With r²SCAN+rVV10, we obtain for La4O4Se3 (Imm2) (no spin) a density of 6.15 g/cm^3 and a crystal binding energy relative to isolated atoms of 6.46 eV per atom. When La4O4Se3 (Amm2) is measured, the density is 6.19 g/cm³ (single crystal, directly measured density). With r2SCAN, we obtain for Ca5ZnPb3 (P63/mcm) a ΔEf of -0.59 eV per atom. With PBE, we obtain for orthorhombic Al2Ca3Ge2 (Immm) a theoretical bandgap of 0.00 eV. Calculations on Fe8Rh3Al (Imm2) with r2SCAN yield a magnetization M of 2.04 μB per atom. With HSE06, we obtain for Ba2LaBiO6 (C2/m) a theoretical bandgap of 3.51 eV. As measured, Ba2LaBiO6 (C2/m) has a band gap of 1.6 eV (optical absorption). With rev-vdW-DF2, we obtain for orthorhombic Ta3I7 (Cmce) a density of 6.89 g/cm^3 and an energy relative to competing phases of -47 meV atom⁻¹. As measured, it has a density of 6.85 g/cm³. Calculations on orthorhombic CrBiOS2 (Pnma) with PBE yield a magnetization M of 0.00 μB per atom. Calculations on triclinic potassium orthostannate (P-1) with PBE yield a density of 2.99 g/cm^3, an energy relative to competing phases of -111 meV atom⁻¹ and a crystal binding energy relative to isolated atoms of 3.64 eV per atom. As measured, K4SnO4 (P-1) has a density of 3.12 g/cm³. With r2SCAN, we obtain for tetragonal WLiF5 (P4/n) a density of 4.99 g/cm^3, an energy relative to competing phases of 86 meV atom⁻¹ and a crystal binding energy relative to isolated atoms of 4.76 eV per atom. With HSE06, we obtain for orthorhombic Mg2Na2TeO6 (C2221) a theoretical bandgap of 4.92 eV. Calculations on YCu3Ga4O12 (C2/m) with r2SCAN yield a largest local moment of 0.99 μ_B, a magnetisation μ0M of 0.00 T and an energy by which FM order is favored over the best competing order of -10 meV per magnetic atom. With r²SCANh, we obtain for orthorhombic Al2InP3 (Cmc21) a ΔEf of -0.65 eV per atom. With PBE, we obtain for orthorhombic Eu3Ge4 (Immm) a density of 7.05 g/cm^3, an energy relative to competing phases of 33 meV atom⁻¹, a crystal binding energy relative to isolated atoms of 3.61 eV per atom and a density of states at the Fermi level of 0.78 per eV per atom. With PBE, we obtain for tetragonal Sn2MgLa2 (P4/mbm) a density of 5.90 g/cm^3, an energy relative to competing phases of -4 meV atom⁻¹, a crystal binding energy relative to isolated atoms of 3.96 eV per atom and a density of states at the Fermi level of 0.52 per eV per atom. Calculations on tetragonal mercury(II) selenide (P43) with r2SCAN yield a magnetization M of 0.00 μB per atom. With r²SCAN+rVV10, we obtain for monoclinic ordered Hg1.5Cd3.5S4Cl2 (Cm) a ΔEf of -0.74 eV per atom. With PBE+U, we obtain for tetragonal spinel nickel(II) chromite a ΔEf of -1.99 eV per atom. As measured, NiCr2O4 (cubic, Fd-3m) has a formation enthalpy of -2.0369 eV/atom (298 K). With r2SCAN, we obtain for cubic trisodium hexafluoroaluminate (Fm-3m) a magnetization M of 0.00 μB per atom. Calculations on TiAs2 (P4/nmm) with r2SCAN yield a density of 6.42 g/cm^3, an energy relative to competing phases of 75 meV atom⁻¹, a crystal binding energy relative to isolated atoms of 4.11 eV per atom and a density of states at the Fermi level of 0.42 per eV per atom. Calculations on K3Na(SO4)2 (P-3m1) with r2SCAN yield a density of 2.73 g/cm^3, an energy relative to competing phases of -4 meV atom⁻¹ and a crystal binding energy relative to isolated atoms of 4.34 eV per atom. Experimentally, it has a density of 2.7 g/cm³ (glaserite (aphthitalite)). With a study of an altermagnet's splitting in HSE06 (with r²SCAN's k-mesh correction), we obtain for tetragonal Mn2NaSbTe (P4mm) an average altermagnetic splitting ⟨ΔE⟩ from HSE06 of 0.208 eV. With r²SCAN+U, we obtain for monoclinic MnCs2O3 (C2/m) a theoretical minimum vertical gap between the valence and conduction bands of 1.06 eV. Calculations on monoclinic OsFeCl8 (P2) with r²SCAN with spin-orbit coupling in second variation yield a r2SCAN orbital moment on the atom with the largest magnetic moment of 0.030 μ_B. Calculations on orthorhombic K2SiP2 (Ibam) with HSE06 yield a volume of 27.3 Å³ per atom.